DFT results

yttrium scandium nitride (YSc₂N₃) [P3̄m1], +2% uniaxial strain along [0001]
functional: PBEsol0
remark: doubtful: the step to a band edge, which was taken from another method's bands, may not hold here
calculated E_g: 1.54 eV

Sc₂InBN₄ [Cmmm]
functional: HSE06 hybrid DFT
remark: doubtful: the step to a band edge, which was taken from another method's bands, may not hold here
calculated E_g: 0.57 eV

Sn₃GeSe₄ [Imma]
functional: HSE06 hybrid DFT
calculated E_g: 0.83 eV

rock salt LiCl
functional: GW (G₀W₀@PBEsol)
calculated E_g: 9.00 eV
experiment: band gap = 9.4 eV (rock salt, mostly low-temperature values)

indium gallium aluminum oxide (In₂GaAlO₆) [Cm], +1.5% biaxial strain in the (001) plane
functional: DFT (PBEsol)
calculated E_g: 1.38 eV

silver gold bromide (AgAuBr₂) [P3m1]
functional: PBE+D3(BJ)
calculated E_g: 0.20 eV

Bi₂Sr₂CaCu₂O₈ [I4/mmm]
functional: RPBE
calculated E_g: 0.00 eV

PbSi₃C₄ [P3m1]
functional: GW (G₀W₀@PBE)
calculated E_g: 1.31 eV

Ge₇Si₉ [Pm], +2.4% biaxial strain in the (010) plane, other dimensions held
functional: GFN1-xTB (tight binding)
calculated E_g: 0.16 eV

NbMoN2 [P-3m1], +1% biaxial strain in the (10-10) plane
functional: LAK
calculated E_g: 0.00 eV

GeZnS₂ [P4mm], at 6 GPa
functional: r2SCAN+rVV10
calculated E_g: 0.00 eV

strontium indium sulfide (SrIn₂S₄) [Cccm], +4.5% shear strain between [010] and [100]
functional: DFT (PBE)
calculated E_g: 2.06 eV

Cs2ZrF6 [P-3m1]
functional: HSE06 hybrid DFT
calculated E_g: 9.28 eV

PbRuO3 [Pm-3m]
functional: optB88-vdW
calculated E_g: 0.00 eV

hcp Mg [P63/mmc], -1% biaxial strain in the (0001) plane
functional: RPBE
calculated E_g: 0.00 eV
experiment: unstrained Mg (hex, P63/mmc): band gap = 0 eV (a metal, no gap)

SnGeO₃ [C2/c]
functional: DFT (PBEsol)
calculated E_g: 1.28 eV

Ti2W5 [Fmmm], +1% uniaxial strain along [100]
functional: DFT (PBE)
calculated E_g: 0.00 eV

cubic BaZrO3 [Pm-3m]
functional: DFT (PBE)
calculated E_g: 3.12 eV
experiment: band gap = 4.74 eV (cubic perovskite, UV-visible transmittance)

Ga₂PSb [P3m1], on the lattice of Al2PSb
functional: RPBE
calculated E_g: 0.00 eV

Ta-Nb compound TaNb [P4/nmm]
functional: PW91
calculated E_g: 0.00 eV

lanthanum yttrium titanium oxide (La₂YTi₃O₉) [P4/mmm], on the lattice of La2YAl3O9
functional: r2SCAN meta-GGA
calculated E_g: 0.00 eV

Si₂P₂O [I4/mmm]
functional: rSCAN
calculated E_g: 0.00 eV

indium gallium zinc oxide (InGaZnO₄) [R3m], +2.4% uniaxial strain along [11-20], other dimensions held
functional: DFT-LDA
calculated E_g: 0.83 eV
experiment: unstrained InGaZnO4 (R-3m): band gap = 3.5 eV (single crystal)

tantalum chromium nitride (TaCrN₂) [P4/mmm], +1.5% biaxial strain in the (001) plane
functional: HSE06 hybrid DFT
calculated E_g: 0.00 eV

LiBS₂ [R3m], at 6 GPa
functional: AM05
calculated E_g: 0.60 eV

TiSiC2 [P-4m2]
functional: GW (G₀W₀@LDA)
calculated E_g: 0.98 eV

cesium sodium selenide (CsNaSe) [P4/nmm]
functional: r2SCAN meta-GGA
calculated E_g: 2.69 eV

sodium iron nickel oxide (Na₃Fe₃NiO₈) [R3̄m]
functional: DFT (PBEsol)
remark: doubtful
calculated E_g: 0.00 eV

sphalerite ZnTe
functional: GW (G₀W₀@PBEsol)
calculated E_g: 2.22 eV
experiment: band gap = 2.26 eV (298 K)

vanadium ruthenium cobalt silicide (V₃RuCo₂Si₃) [Imm2], -2.4% biaxial strain in the (001) plane
functional: PW91
calculated E_g: 0.00 eV

barium strontium titanium oxide (BaSrTi₂O₆) [P4mm]
functional: GW (G₀W₀@PBE)
calculated E_g: 3.35 eV
experiment: Ba0.5Sr0.5TiO3 (alloy, Pm-3m): optical gap = 3.05 eV (film, spin-coated at 5500 rpm on Si(100), annealed 850 C, reflectance Tauc plot)

Nb₆SiC₂N₃ [Amm2], +1.6% uniaxial strain along [001]
functional: rVV10
calculated E_g: 0.00 eV